DFT (PBE) predicts that tungsten(IV) selenide (C2/m) has a volume of 25.4 Å³/atom. In experiments on WSe2 (P63/mmc), the volume is 20.15 Å³/atom (diffraction). r2SCAN meta-GGA predicts that Ag2FeO4 (Fd-3m) has a volume of 12.6 Å³/atom.